First-principles data

crystal; space group; system; functional; remark; volume [Å³/atom]; experiment
WMo2; P-3m1, #164; +0.5% biaxial strain parallel to (0001); DFT-r2SCAN; -; 15.9; -
Al2GeSiO7; Cm, #8; -; DFT-PBE; -; 10.8; -
InGaPSb; R3m, #160; -1.5% uniaxial strain parallel to [11-20]; DFT-PBE; -; 28.5; -
MoFeGa; I4mm, #107; +1.2% uniaxial strain parallel to [001]; AM05; doubtful; 12.8; -
InGa2SbAs2; P3m1, #156; -; DFT-PBE; -; 27.9; -
CdHgS2; Cm, #8; -; PET-MAD-S 1.6 (machine-learned potential); -; 25.8; -
Pt3NiGe2Si2; Pm, #6; -4.5% biaxial strain parallel to (001); DFT-PBEsol; -; 14.2; -
BaSrTi2O6; P4/mmm; at 6 GPa; rigid-ion Morse (force field); -; 12.0; -
Cu2SnTe3; Cc; -; DFT-PBE; -; 29.6; -
λ-MnO2; -; -; DFT-PBEsol; not the ground state; 10.7; MnO2 (P42/mnm): volume = 9.30 Å³/atom (diffraction)
CaZn5; F-43m, #216; -; PET-MAD-S 1.6 (machine-learned potential); -; 17.0; -
GeSiO4; C2, #5; +3% uniaxial strain parallel to [001]; DFT-PBEsol; -; 16.6; -
Al2PAs; R3m; -; MACE-MPA-0+D3(BJ) (machine-learned potential); -; 21.4; -
Hf2AgCd; P4mm; -; PW91; -; 20.9; -
Pd3NiGe2Si2; Pm, #6; -; MACE-MPA-0 (machine-learned potential); -; 14.9; -
CsCl-type CsI; Pm-3m; -; optB88-vdW; -; 48.2; volume = 47.62 Å³/atom (diffraction)
RePtS4; P2/m; -; DFT (LDA); -; 16.7; -
ThRh2; P6_3/mmc, #194; external pressure of 1.5 GPa; DFT-r2SCAN; -; 18.7; ThRh2 (P63/mmc) at ambient pressure: volume = 18.09 Å³/atom (diffraction)
chalcopyrite CuInSe2; I-42d; -; DFT-r2SCAN; -; 24.6; volume = 24.26 Å³/atom (diffraction)
AlVO4; P-42_1m, #113; external pressure of 4 GPa; MACE-MPA-0 (machine-learned potential); -; 9.6; -
TlGaSSe; P-6m2, #187; -2% uniaxial strain parallel to [1-100]; PBE+D3(BJ); -; 25.7; -
WP2; P63/mmc; -; DFT-r2SCAN; -; 16.6; WP2 (Cmc21): volume = 14.64 Å³/atom (diffraction)
Nb2V2CN3; Cm; -; PET-OMAD-S (machine-learned potential); -; 9.7; -
Co3NiSi8; Pm-3m, #221; -; PET-OMat-S (machine-learned potential); -; 12.8; -